First-principles data

crystal & symmetry & system & functional & remark & result & experiment \\
\hline
Pt4Pd3NiSi8 & Pm, #6 & +3% biaxial strain parallel to (001) & DFT (PBEsol) & - & electronic density of states near the Fermi level (within about 0.4 eV) 0.299 states/eV per atom; average of the two in-plane principal stresses (tension taken as positive) 7.475 GPa & - \\
NiAs-type MnSb & P63/mmc & spins alternating (10-10) planes & DFT (PBE) & - & electronic density of states near the Fermi level (within about 0.4 eV) 0.766 states/eV per atom; largest local spin magnetic moment μ_spin 2.802 μ_B; energy referenced to the solution from a ferromagnetic initial guess 49.45 meV per Mn atom & MnSb (NiAs type, P63/mmc): ordered moment = 3.3 μB (powder, for Mn, 293 K, magnetic form factor extrapolated to zero scattering vector, neutron diffraction) \\
NiPdRh4S8 & F-43m, #216 & - & revPBE & - & electronic density of states near the Fermi level (within about 0.4 eV) 0.633 states/eV per atom & - \\
Hf4SSe6Te & P3m1, #156 & +3% strain applied along the [1-100] axis & PBE+D3(BJ) & - & electronic density of states near the Fermi level (within about 0.4 eV) 0.127 states/eV per atom; strain energy E_s 6.445 meV per atom; uniaxial tensile stress (negative in compression) 2.917 GPa & - \\
RbC8 & Fddd, #70 & 8 GPa & r2SCAN meta-GGA & doubtful & electronic density of states near the Fermi level (within about 0.4 eV) 0.163 states/eV per atom & - \\
V5B2Si T2 phase & - & -1% biaxial strain parallel to (001) & WC & - & electronic density of states near the Fermi level (within about 0.4 eV) 0.471 states/eV per atom & - \\
orthorhombic PdSe2 & Pbca & - & rev-vdW-DF2 & - & electronic density of states near the Fermi level (within about 0.4 eV) 0.587 states/eV per atom & - \\
MgTi11Si8 & P4/m & - & r2SCAN meta-GGA & - & electronic density of states near the Fermi level (within about 0.4 eV) 0.687 states/eV per atom & - \\
Co2Ge & Pnma, #62 & - & DFT (PBE) & - & electronic density of states near the Fermi level (within about 0.4 eV) 1.019 states/eV per atom; spin polarisation of the electronic states near the Fermi level -30.02 %; largest local spin magnetic moment μ_spin 0.779 μ_B & - \\
Ti5Ga4 & P63/mcm, #193 & -2.4% biaxial strain in (0001), no Poisson relaxation & DFT (PBEsol) & - & electronic density of states near the Fermi level (within about 0.4 eV) 1.006 states/eV per atom; strain energy E_s 19.25 meV per atom; average of the two in-plane principal stresses (tension taken as positive) -8.909 GPa & - \\
ThFe4Al8 & I4/mmm, #139 & +1.5% strain applied along the [110] axis & DFT (PBEsol) & - & electronic density of states near the Fermi level (within about 0.4 eV) 0.583 states/eV per atom; spin polarisation of the electronic states near the Fermi level -28.52 %; largest local spin magnetic moment μ_spin 1.412 μ_B; strain energy E_s 2.201 meV per atom; uniaxial tensile stress (negative in compression) 3.175 GPa & unstrained ThFe4Al8 (I4/mmm): ordered moment = 1 μB (powder, for Fe, 1.5 K, neutron diffraction) \\
ZrTiTa4Si12 & P2 & on the lattice of ZrTiV4Si12 & vdW-DF-cx & - & electronic density of states near the Fermi level (within about 0.4 eV) 0.232 states/eV per atom & - \\
LuAu3Al7 & R-3c & - & r2SCAN meta-GGA & - & electronic density of states near the Fermi level (within about 0.4 eV) 0.178 states/eV per atom & - \\
PtInSn & P4/mmm, #123 & - & r2SCAN meta-GGA & - & electronic density of states near the Fermi level (within about 0.4 eV) 0.320 states/eV per atom & - \\
Ti5Ge3 & P63/mcm, #193 & -3% strain applied along the [1-100] axis & DFT (PBEsol) & - & electronic density of states near the Fermi level (within about 0.4 eV) 0.734 states/eV per atom; strain energy E_s 10.01 meV per atom; uniaxial tensile stress (negative in compression) -6.913 GPa & - \\
HfTi5N6 & C2/m, #12 & - & AM05 & - & electronic density of states near the Fermi level (within about 0.4 eV) 0.392 states/eV per atom & - \\